## Ti3GaC2 [P63/mmc]
MS-B86bl results
cell volume per atom: 13 Å³/atom

## kotulskite (palladium monotelluride) [P63/mmc, No. 194], under uniaxial strain of -1.5% in the [0001] direction
r²SCAN results
cell volume per atom: 22 Å³/atom
experimental value: unstrained PdTe (P63/mmc): volume = 21.17 Å³/atom (diffraction)

## CrPd4 [I4/m]
MACE-MPA-0 (machine-learned potential) results
remark: not the ground state
cell volume per atom: 15 Å³/atom

## gallium oxide (Ga2O3) [Pbcn, No. 60], under uniaxial strain of +1% in the [001] direction
r²SCAN results
cell volume per atom: 9 Å³/atom
experimental value: unstrained Ga2O3 (C2/m): volume = 10.44 Å³/atom (273 K, diffraction)

## YLuO3 [R32, No. 155]
PET-OMat-S (machine-learned potential) results
cell volume per atom: 14 Å³/atom

## tin disulfide (SnS2) [Fd-3m, No. 227]
HSE results
cell volume per atom: 24 Å³/atom

## Cd5ZnSeS3Te2 [Cm], -1% biaxial strain in the (010) plane
PET-OMAD-S (machine-learned potential) results
cell volume per atom: 27 Å³/atom

## Mg5VO6 [C2/m, No. 12]
HSE results
cell volume per atom: 9 Å³/atom

## In6Te5S [Cm, No. 8]
HSE06+D3(BJ) results
cell volume per atom: 33 Å³/atom

## Ba2ZrTiO6 [Fm-3m], +0.75% uniaxial strain along [111]
TM results
cell volume per atom: 14 Å³/atom

## ordered In0.25Al0.75As [Pmm2, No. 25]
GGA-PBEsol results
cell volume per atom: 24 Å³/atom

## Sr2TiNbO6 [I4/m, No. 87]
GGA-PBEsol results
cell volume per atom: 12 Å³/atom

## BaSrAgGe [R3m, No. 160]
r²SCAN results
cell volume per atom: 39 Å³/atom

## Na2AgTlCl6 [R3, No. 146]
GGA-PBEsol results
cell volume per atom: 25 Å³/atom

## Al3BP4 [Amm2]
GGA-PBEsol results
cell volume per atom: 18 Å³/atom

## ScTiRuFe [F-43m, No. 216]
r²SCAN results
remark: doubtful
cell volume per atom: 15 Å³/atom

## Hf3Rh6ZnGa2 [Immm, No. 71]
HSE12 results
cell volume per atom: 15 Å³/atom

## Hg6MgS2Se5 [R3m, No. 160]
GGA-PBEsol results
cell volume per atom: 27 Å³/atom

## monoclinic Cu2SiS3, under uniaxial strain of +3.6% in the [001] direction
vdW-DF3-opt1 results
cell volume per atom: 17 Å³/atom

## V4Mo [R-3m, No. 166], at 12 GPa
GGA-PBEsol results
cell volume per atom: 13 Å³/atom

## CuHg2InTeS3 [P1, No. 1]
GGA-PBEsol results
cell volume per atom: 25 Å³/atom

## Zn3AsBrCl2 [Pm]
WC results
cell volume per atom: 25 Å³/atom

## LiFeF6 [R-3, No. 148]
HSE results
cell volume per atom: 12 Å³/atom

## ordered Zr0.5Ti0.5C [P-3m1, No. 164]
r2SCAN+D3(BJ) results
cell volume per atom: 11 Å³/atom

## Cs2MoOI5 [I4mm, No. 107]
GGA-PBEsol results
remark: not the ground state
cell volume per atom: 40 Å³/atom

## iridium pernitride (IrN2) [P21/c, No. 14], under uniaxial strain of +1.5% in the [100] direction
HSE results
cell volume per atom: 9 Å³/atom

## YInCu2Te4 [P2/m]
optPBE-vdW results
cell volume per atom: 29 Å³/atom

## tantalum pentoxide (Ta2O5) [Cmmm, No. 65], at 3 GPa
GGA-PBEsol results
cell volume per atom: 14 Å³/atom
experimental value: Ta2O5 (Pmmm) at ambient pressure: volume = 12.73 Å³/atom (diffraction)

## SrZnInGe2 [Imm2]
optB88-vdW results
cell volume per atom: 25 Å³/atom

## HgInPSe [R3m, No. 160]
TM results
cell volume per atom: 27 Å³/atom

## InGa3AsSb3 [P3m1]
vdW-DF-C09 results
cell volume per atom: 29 Å³/atom

## Mg2Sc2Ni [I4/mmm, No. 139], ε_biax = -2% in the (001) plane
GGA-PBEsol results
cell volume per atom: 20 Å³/atom